{"compound": "Mg2Sn2Se3Te", "space_group": "Cm, No. 8", "method": "PBEsol", "volume [Å³ per atom]": 24.8}
{"compound": "Zn2Mg2SeTe3", "space_group": "R3m", "system": "+1% uniaxial strain along [11-20]", "method": "PET-MAD-S 1.6 (machine-learned potential)", "volume [Å³ per atom]": 29.4}
{"compound": "CsCdAs", "space_group": "P4/nmm, No. 129", "method": "PBEsol+D3(BJ)", "volume [Å³ per atom]": 28.4}
{"compound": "Y2Fe2CSi2", "space_group": "C2/m, No. 12", "system": "external pressure of 4.5 GPa", "method": "PET-OMat-S (machine-learned potential)", "volume [Å³ per atom]": 14.9}
{"compound": "MgCd4Te3S2", "space_group": "Cm, No. 8", "method": "BEEF-vdW", "volume [Å³ per atom]": 32.1}
{"compound": "In3Ga2P2Sb3", "space_group": "R3m", "method": "HSE06", "volume [Å³ per atom]": 28.9}
{"compound": "Mo2Si3C5", "space_group": "R3m, No. 160", "system": "uniaxially strained by -1% along [0001]", "method": "PBEsol", "volume [Å³ per atom]": 11.2}
{"compound": "kesterite CuAgZnSnS4", "method": "r²SCAN", "volume [Å³ per atom]": 21.3}
{"compound": "cinnabar-type mercury(II) selenide", "space_group": "P3121, No. 152", "method": "r²SCAN", "volume [Å³ per atom]": 27.8, "observed": "HgSe (F-43m): volume = 28.07 Å³/atom (diffraction)"}
{"compound": "RbAuF6", "space_group": "R-3m, No. 166", "method": "LDA", "volume [Å³ per atom]": 14.4}
{"compound": "Cs4Sn3PbSb4", "space_group": "P3m1", "method": "SevenNet-0 (machine-learned potential)", "volume [Å³ per atom]": 43.5}
{"compound": "Ti3Nb", "space_group": "Amm2, No. 38", "method": "r²SCAN", "volume [Å³ per atom]": 17.4}
{"compound": "K4ZnSb2", "space_group": "R-3m, No. 166", "system": "+1% (10-10) biaxial strain", "method": "PET-OMAD-S+D3(BJ) (machine-learned potential)", "volume [Å³ per atom]": 38.9}
{"compound": "Cu2In3", "space_group": "P-3m1, No. 164", "method": "r²SCAN", "volume [Å³ per atom]": 19.3}
{"compound": "VWAl", "space_group": "Cmcm, No. 63", "method": "r²SCAN+SOC", "volume [Å³ per atom]": 14.5}
{"compound": "HgGeCl6", "space_group": "R-3, No. 148", "method": "PBEsol", "volume [Å³ per atom]": 23.3}
{"compound": "MoRu7", "space_group": "P-6m2, No. 187", "method": "WC", "volume [Å³ per atom]": 13.7}
{"compound": "rhombohedral BiFeO3", "space_group": "R3c", "system": "-1.5% uniaxial strain along [0001]", "method": "HSE06", "volume [Å³ per atom]": 12.4, "observed": "unstrained BiFeO3 (R3c): volume = 12.36 Å³/atom (296 K, diffraction)"}
{"compound": "MgCdZnS3", "space_group": "R3m", "system": "+1% uniaxial strain along [11-20]", "method": "SevenNet-0 (machine-learned potential)", "volume [Å³ per atom]": 23.2}
{"compound": "Fr6H2Br3Cl", "space_group": "Cm, No. 8", "method": "HSE06", "volume [Å³ per atom]": 45.9}
{"compound": "SnPb4SeTe4", "space_group": "C2/m, No. 12", "system": "uniaxially strained by -1% along [001]", "method": "GFN1-xTB (tight binding)", "volume [Å³ per atom]": 28.1}
{"compound": "RuCu", "space_group": "I41/amd, No. 141", "method": "r²SCAN+SOC", "volume [Å³ per atom]": 12.6}
{"compound": "Ta2Se5", "space_group": "Cmmm, No. 65", "method": "optB86b-vdW", "volume [Å³ per atom]": 28.2}
{"compound": "Rb2TlInO4", "space_group": "P2/m, No. 10", "system": "-1% (010) biaxial strain", "method": "r²SCAN+D3(BJ)-ATM", "volume [Å³ per atom]": 15.8}
{"compound": "Ir2InGa", "space_group": "P4/mmm", "method": "PBEsol", "volume [Å³ per atom]": 15.1}
{"compound": "ZrNbCO", "space_group": "P4/mmm, No. 123", "method": "r²SCAN", "volume [Å³ per atom]": 11.7}
{"compound": "In2Ga2PAs3", "space_group": "P3m1", "method": "r²SCAN+D3(BJ)-ATM", "volume [Å³ per atom]": 24.6}
{"compound": "In4Al3As2Sb5", "space_group": "R3m, No. 160", "system": "uniaxially strained by +2% along [0001]", "method": "HISS", "volume [Å³ per atom]": 30.5}
{"compound": "VPd", "space_group": "P4/mmm, No. 123", "method": "HISS+SOC", "volume [Å³ per atom]": 13.7}
{"compound": "ordered Cd0.6Mg0.4Te", "space_group": "R3m, No. 160", "method": "r²SCAN+rVV10", "volume [Å³ per atom]": 34.1}
{"compound": "BaCd2Sb2", "space_group": "Fmmm", "method": "HSE06", "volume [Å³ per atom]": 31.2}
{"compound": "YNaS2", "space_group": "P2/m, No. 10", "method": "r²SCAN", "volume [Å³ per atom]": 24.0, "observed": "YNaS2 (R-3m): volume = 22.49 Å³/atom (302 K, diffraction)"}